DFT results

Q: What does SOGGA11 give for AlZnRh2 in Fm-3m (uniaxial [001] strain of +2%, laterally clamped) (remark: without LO-TO splitting)?
A: The ω_max(Γ) is 262 cm^-1.

Q: What does r2SCAN give for HfSiS4 in I4_1/amd?
A: The effective mass of electrons is 0.37 m_0.

Q: What does HSE06 give for Zn3CdSe2STe in Cm?
A: The computed bandgap is 1.80 eV.

Q: What does PBEsol give for Ga3Fe in P4_2/mnm?
A: The V/N is 15.4 Å^3/atom.
When it is measured, the volume is 16.07 Å³/atom (diffraction).

Q: What does HSE06 give for Al3Co2Ni in P4/mmm?
A: The mean density of states in a window of roughly ±0.2 eV centred on EF is 0.217 states/eV per atom.

Task: estimate the r2SCAN result for InNaRb2Br4 in P2/m (remark: without LO-TO splitting).
Answer: ω_max(Γ) 124 cm^-1

Q: What does r2SCAN give for palmierite-type V2Ba3O8?
A: The V/N is 15.9 Å^3/atom.
Experiment gives it a volume of 15.79 Å³/atom (diffraction).

Q: What does optPBE-vdW give for ThLiNS in R-3m?
A: The formation enthalpy is -1.94 eV atom⁻¹.

Task: estimate the r2SCAN result for NaZr2BiTe2 in R-3m.
Answer: mean density of states in a window of roughly ±0.2 eV centred on EF 0.384 states/eV per atom

Q: What does PBEsol give for FeN4 in P-1 (remark: without LO-TO splitting)?
A: The ω_max(Γ) is 1153 cm^-1.

Q: What does PBEsol give for Al4IrCuTa4 in Amm2 (remark: without LO-TO splitting)?
A: The ω_max(Γ) is 363 cm^-1.

Task: estimate the PET-MAD-S 1.6 (machine-learned potential) result for Rh2MoW3 in Fmm2.
Answer: bulk elastic modulus 267 GPa

Q: What does r2SCAN+D3(BJ) give for rock-salt GaN in Fm-3m?
A: The computed bandgap is 1.18 eV.
Experimentally, GaN (P63mc) has a band gap of 3.39 eV (300 K).

Q: What does r2SCAN give for Bi4Sr3BaCs4 in I-42m (biaxially strained by +1.6% in the (001) plane, cell otherwise fixed) (remark: without LO-TO splitting)?
A: The ω_max(Γ) is 129 cm^-1.

Q: What does PBEsol on HSE06 bands with spin–orbit coupling give for Y2SSe2 in Immm?
A: The directionally averaged electron mobility at room temperature is 55.42 cm² V⁻¹ s⁻¹, the average in-plane electron mobility at room temperature (strain plane) is 39.92 cm² V⁻¹ s⁻¹, the out-of-plane electron mobility at room temperature under in-plane strain is 86.40 cm² V⁻¹ s⁻¹, the μp at room temperature (isotropic average) is 60.60 cm² V⁻¹ s⁻¹, the mean mobility of holes parallel to the strained plane at room temperature is 44.49 cm² V⁻¹ s⁻¹ and the μh (300 K, perpendicular to the strained plane) is 92.83 cm² V⁻¹ s⁻¹.

Task: estimate the r2SCAN result for Cd2K2STe2 in C2/m.
Answer: lattice parameter along the a axis 14.69 angstrom, b-axis length 4.556 angstrom, length of lattice vector c 8.260 angstrom, density 4.173 g/cc, average nearest-neighbor distance ⟨dNN⟩ 2.788 angstrom and ∠(a, c) of the conventional cell 121.8 degrees

Task: estimate the r2SCAN+D3(BJ) result for PtHfS4 in P-3m1 (-2% equibiaxial strain in (0001)).
Answer: total energy per atom referenced to zero strain 10.93 meV/atom and mean biaxial stress (tension positive) -4.351 GPa

Q: What does vdW-DF3-opt2 give for SnC2N4 in Pn-3m?
A: The computed Eg^dir is 3.363 eV.

Q: What does PET-MAD-S 1.6 (machine-learned potential) give for AgAlMo5Ti in Pmm2 (remark: without LO-TO splitting)?
A: The ω_max(Γ) is 355 cm^-1.

Q: What does SevenNet-l3i5 (machine-learned potential) give for CuLuO2 in P6_3/mmc (-1% equibiaxial strain in (10-10))?
A: The total energy per atom referenced to zero strain is 2.407 meV/atom and the mean biaxial stress (tension positive) is -2.687 GPa.

Q: What does PET-OMat-S (machine-learned potential) give for TlHf2N in P6_3/mmc?
A: The softest optical mode frequency at q = 0 (negative if unstable) is 42.93 cm^-1.

Q: What does SevenNet-0 (machine-learned potential) give for Co2TiZrSi2 in Imma?
A: The Voigt–Reuss–Hill shear modulus is 40.08 GPa, the modulus of elasticity (Hill average) is 110.2 GPa, the Γ-point frequency of the computational cell's topmost phonon branch is 400.6 cm^-1, the mixing energy relative to ZrCoSi and TiCoSi in the P4/nmm structure is 18.35 meV/atom, the Poisson's ratio (Voigt–Reuss–Hill average) is 0.374 and the longitudinal sound speed in the polycrystalline material is 5.729 km/s.

Task: estimate the HSE06 result for PtRhLaCa in Amm2.
Answer: V/N 23.4 Å^3/atom

Q: What does MACE-MPA-0 (machine-learned potential) give for HfZrPt2Ga4 in Amm2 (at 12 GPa) (remark: without LO-TO splitting)?
A: The ω_max(Γ) is 266 cm^-1.